Crystal; Space group; System; Functional; Result; observed
Au2Ga2Se3Te; C2; -; DFT (PBEsol); computed E_g^dir 0.212 eV; -
LaLuY2O6; #6; -1% [100] uniaxial strain; DFT (PBEsol); computed E_g^dir 4.040 eV; -
Tl2ZrBr5I; #107; in the Cs2ZrBr5I lattice; evGW@r2SCAN; computed E_g^dir 5.028 eV; -
NaLiTeO4; #82; +2.4% [110] uniaxial strain; GW (G0W0@HSE06); computed E_g^dir 7.092 eV; -
Li4CaAs2; #166; -; r2SCANh; computed E_g^dir 2.831 eV; -
rock-salt magnesium monoxide; -; -; DFT-LDA; computed E_g^dir 4.703 eV; band gap = 7.8 eV
Ge3Si2; R-3m; +4.5% biaxial strain in the (0001) plane, other dimensions held; CAM-B3LYP; "computed E_g^dir 2.868 eV; total energy per atom referenced to zero strain 56.03 meV per atom; average in-plane stress (σ_xx + σ_yy)/2 (tensile > 0) 8.330 GPa"; -
ScInY2N4; #8; -; DFT (PBEsol); computed E_g^dir 1.292 eV; -
Ba2TiSnO6; #225; -; HSE06 hybrid DFT; computed E_g^dir 4.633 eV; -
Rb2HfBr4I2; #12; -2.4% [010] uniaxial strain; HISS; computed E_g^dir 4.356 eV; -
TiSnPtS6; R3; -; DFT-LDA; computed E_g^dir 0.763 eV; -
CsLiZnO2; #119; -; ωB97X; computed E_g^dir 9.131 eV; -
ferroelectric lithium metaniobate; #161; +2% equibiaxial strain in (0001); BLYP; computed E_g^dir 3.273 eV; unstrained LiNbO3 (R3c): smallest direct gap = 4.3 eV (single crystal, 298 K, direct transition)
BaMg3Te4; #221; -; HSE06 hybrid DFT; computed E_g^dir 0.501 eV; -
Ca3SnSe4; #123; under an applied pressure of 0.5 GPa; HSE06 hybrid DFT; computed E_g^dir 0.697 eV; -
Mg2SSe; #115; +1.5% equibiaxial strain in (100); PBEsol+D3; computed E_g^dir 2.384 eV; -